First-principles data

Q: What does HSE06@PBE give for the gallium aluminum arsenide GaAlAs2 (P3m1)?
A: The theoretical energy gap is 1.72 eV.

Task: estimate the WC result for Nb2CAs MAX phase.
Answer: average DOS within approximately ±0.2 eV of the Fermi level 0.354 states/eV per atom

Task: estimate the DFT-PBEsol result for the terbium rhodium silicide TbRhSi3 (I4mm) (+1.5% biaxial strain in the (001) plane).
Answer: average DOS within approximately ±0.2 eV of the Fermi level 2.180 states/eV per atom, DOS spin polarization near EF -85.86 % and highest spin magnetic moment among all atomic sites 5.831 μ_B

Task: estimate the non-SCC DFTB (tight binding) result for w-BN (-1% biaxial strain in the (10-10) plane) (remark: without LO-TO splitting).
Answer: maximum zone-center phonon frequency (no LO-TO splitting) 985 cm-1
Experiment gives unstrained BN (hexagonal, P63/mmc) a highest zone-centre phonon of 1370 cm⁻¹ (Lorentz oscillator parameters from literature infrared data).

Q: What does PET-OMat-S (machine-learned potential) give for the hafnium tantalum niobium carbide Hf2TaNbC4 (C2/m) (-1.5% biaxial strain in the (001) plane)?
A: The strain energy per atom is 10.11 meV per atom and the avg. in-plane stress (+ = tension) is -9.326 GPa.

Q: What does DFT-PBE give for the tantalum niobium phosphide TaNbP2 (Imm2) (+1.5% shear strain between [010] and [100])?
A: The average nearest-neighbor distance is 2.528 Å, the minimum first-shell distance around Ta is 2.527 Å and the longest Ta–neighbour distance in the first coordination sphere is 2.562 Å.

Q: What does GFN1-xTB (tight binding) give for the indium gallium nitride InGaN2 (P3m1) (-1.5% biaxial strain in the (0001) plane)?
A: The lowest zone-center optical phonon frequency (negative if imaginary) is 78.75 cm-1.

Q: What does GW (G0W0@PBE) give for K2BrI (P4/mmm)?
A: The theoretical energy gap is 5.04 eV.

Task: estimate the DFT-PBEsol result for an ultrathin sheet of Ge3Si3P4As2 (+2% biaxial strain in its plane).
Answer: strain energy per atom 7.384 meV per atom and mean normal membrane stress (tension positive) 1.837 N/m

Q: What does DFT-PBEsol give for IrCu intermetallic (P-6m2)?
A: The ΔEf is 0.14 eV per atom.

Task: estimate the PET-OMat-S (machine-learned potential) result for the manganese aluminum germanide Mn6AlGe (P4/mmm) (remark: not the ground state; doubtful: it relaxed to a cell whose proportions differ from the given one's by over 8%).
Answer: lowest zone-center optical phonon frequency (negative if imaginary) 140.1 cm-1

Q: What does vdW-DF2 give for LaCu3Pt2 intermetallic (P6/mmm) (+0.8% uniaxial strain along [1-100])?
A: The average DOS within approximately ±0.2 eV of the Fermi level is 0.267 states/eV per atom.

Q: What does r2SCAN+D3(BJ) give for the tantalum tungsten sulfide TaW3S8 (Pmm2) (at 8 GPa)?
A: The mean atomic volume is 16.5 Å3/atom.

Task: estimate the PET-OMat-S (machine-learned potential) result for the calcium titanium iron oxide Ca2TiFeO6 (P4/mmm).
Answer: B0 153 GPa

Q: What does r2SCANh give for the thorium cerium oxide Th2CeO6 (Immm)?
A: The theoretical energy gap is 3.05 eV.

Task: estimate the MACE-MPA-0 (machine-learned potential) result for InAlPSb (P3m1) (on the lattice of InAlAsSb).
Answer: lowest zone-center optical phonon frequency (negative if imaginary) 56.49 cm-1

Q: What does DFT-PBEsol give for an ultrathin sheet of SnGeSb4Te8?
A: The ionization potential is 4.82 eV.

Q: What does r2SCAN+D3(BJ) give for Si2CGe (P3m1)?
A: The average DOS within approximately ±0.4 eV of the Fermi level is 0.176 states/eV per atom.

Task: estimate the EAM (force field) result for Fe2PtNi intermetallic (Pmmm) (+1% biaxial strain in the (001) plane).
Answer: strain energy per atom 1.815 meV per atom and avg. in-plane stress (+ = tension) 2.468 GPa

Task: estimate the PET-OMat-S (machine-learned potential) result for the hafnium platinum silicide HfPtSi2 (Pmn21) (-3% biaxial strain in the (100) plane).
Answer: strain energy per atom 17.99 meV per atom and avg. in-plane stress (+ = tension) -6.252 GPa

Task: estimate the DFT (r2SCAN) result for MgAs2O6 (Cmmm) (remark: doubtful: it includes the strain energy of another functional's geometry).
Answer: ΔEf -1.67 eV per atom

Task: estimate the GFN1-xTB (tight binding) result for Cu2BrI (R3m).
Answer: elastic tensor component C13 36.72 GPa, elastic tensor component C33 76.75 GPa and elastic tensor component C44 12.28 GPa

Task: estimate the DFT-PBEsol result for GaSn2 intermetallic (P2).
Answer: mean atomic volume 24.2 Å3/atom

Q: What does PET-OMat-S (machine-learned potential) give for PbSi5C4Ge2 (Pmm2)?
A: The ΔEf is 0.41 eV per atom.